Experiment gives Hg2Br2 (I4/mmm) a formation enthalpy of -206.9 kJ/mol (compiled standard thermodynamic table). When HgBr in P63mc, no. 186 is calculated with rSCAN (remark: doubtful: it includes the strain energy of another functional's geometry), the heat of formation is -0.2 eV atom⁻¹.
Experimentally, CoO (Fm-3m) has a formation enthalpy of -237.9 kJ/mol. We ran LDA on rock-salt CoO (remark: not the ground state; doubtful: it includes the strain energy of another functional's geometry) and found that its heat of formation is -0.7 eV atom⁻¹.
We ran r²SCAN on Fe5Co3Ni2 in Cmmm and found that its heat of formation is -0.1 eV atom⁻¹.
When Co2Ag2AlBi in P3m1, no. 156 is calculated with PBE, the heat of formation is 0.2 eV atom⁻¹.
We ran r2SCAN+rVV10 on Na2TaNbO6 in R3, no. 146 and found that its heat of formation is -2.8 eV atom⁻¹.
When Cd3S2Se in I4/mmm is calculated with PET-MAD-S 1.6 (machine-learned potential), the heat of formation is -0.7 eV atom⁻¹.
We ran PBE on GeYInSe4 in I-4m2, no. 119 (remark: doubtful: it includes the strain energy of another functional's geometry) and found that its heat of formation is -0.8 eV atom⁻¹.
We ran r²SCAN on NaAsNBr in R3m and found that its heat of formation is -0.2 eV atom⁻¹.